First-principles data

GGA-PBEsol predicts that the hafnium titanium nitride HfTiN (Cmmm) has a density of electronic states g(E) within roughly 0.2 eV on either side of the Fermi level of 0.464 states/eV per atom. GGA-PBE gives the zirconium vanadium carbide ZrVC2 (C2/m) (+1.6% uniaxial deformation along [100]) a density of electronic states g(E) within roughly 0.2 eV on either side of the Fermi level of 0.440 states/eV per atom, an E(ε) − E(0) of 2.672 meV atom⁻¹ and a uniaxial stress (tension positive) of 4.944 GPa. r2SCAN meta-GGA gives Hf3Nb3C4 (P3m1) (at 7.5 GPa) a density of electronic states g(E) within roughly 0.2 eV on either side of the Fermi level of 0.426 states/eV per atom. revTPSS gives CrWN2 (P-3m1) (-1% uniaxial strain along [0001]) (remark: doubtful) a density of electronic states g(E) within roughly 0.2 eV on either side of the Fermi level of 0.641 states/eV per atom and an average Fermi velocity of 4.523 10⁵ m/s. GGA-PBEsol predicts that SrCo2P2 (I4/mmm) has a density of electronic states g(E) within roughly 0.2 eV on either side of the Fermi level of 0.747 states/eV per atom, a DOS spin polarization near E_F of 29.35 % and a highest spin moment of any atom of 0.313 μ_B. rev-vdW-DF2 gives CuIn2 (Cmmm) a density of electronic states g(E) within roughly 0.2 eV on either side of the Fermi level of 0.346 states/eV per atom. PBE+D3(BJ) predicts that the niobium tungsten sulfide NbWS4 (P-6m2) ((0001) biaxial strain, ε_∥ = +4.5%, ε_⊥ = 0) has a density of electronic states g(E) within roughly 0.2 eV on either side of the Fermi level of 0.484 states/eV per atom, an E(ε) − E(0) of 58.58 meV atom⁻¹ and a mean in-plane stress σ_∥ (positive = tensile) of 10.38 GPa. GGA-PBE gives the tantalum vanadium sulfide TaVS5 (Pm) a density of electronic states g(E) within roughly 0.2 eV on either side of the Fermi level of 0.208 states/eV per atom. GGA-PBEsol predicts that intermetallic AuZn3 (Pm-3m) has a density of electronic states g(E) within roughly 0.2 eV on either side of the Fermi level of 0.242 states/eV per atom, an average Fermi velocity of 13.37 10⁵ m/s, a VRH shear modulus G of 24.74 GPa, a Hill Young's modulus E_H of 69.36 GPa, an elastic stiffness constant C11 of 149.4 GPa and an elastic stiffness constant C12 of 102.0 GPa. GGA-PBEsol gives Ge3 Ni3 Ru1 Si1 (Pm) a density of electronic states g(E) within roughly 0.2 eV on either side of the Fermi level of 0.280 states/eV per atom. GGA-PBE predicts that auricupride (AuCu3) (at p = 8 GPa) has a density of electronic states g(E) within roughly 0.2 eV on either side of the Fermi level of 0.242 states/eV per atom. rVV10 predicts that GeBi2Se2Te2 (R-3m) has a density of electronic states g(E) within roughly 0.2 eV on either side of the Fermi level of 0.113 states/eV per atom. GGA-PBEsol predicts that the strontium titanium niobium oxide Sr2TiNbO6 (P4/mmm) (+1.5% (001) biaxial strain) has a density of electronic states g(E) within roughly 0.2 eV on either side of the Fermi level of 0.199 states/eV per atom, an E(ε) − E(0) of 6.487 meV atom⁻¹ and a mean in-plane stress σ_∥ (positive = tensile) of 5.740 GPa. r²SCAN+rVV10 gives the hafnium tantalum niobium nitride Hf2TaNbN4 (Pmm2) a density of electronic states g(E) within roughly 0.2 eV on either side of the Fermi level of 0.278 states/eV per atom. r2SCAN meta-GGA gives intermetallic Ti2MoNbRu4 (Pmmm) a density of electronic states g(E) within roughly 0.2 eV on either side of the Fermi level of 0.779 states/eV per atom. GGA-PBE predicts that PdPtMn2 (F-43m) (remark: not the ground state) has a density of electronic states g(E) within roughly 0.2 eV on either side of the Fermi level of 1.084 states/eV per atom, an average Fermi velocity of 3.031 10⁵ m/s, a DOS spin polarization near E_F of -18.01 % and a highest spin moment of any atom of 3.637 μ_B. As measured, PdPtMn2 (L1_0 (CuAu-I type), Pt/Pd disordered, P4/mmm) has an ordered moment of 4.093 μB (for Mn, 296 K, neutron powder diffraction).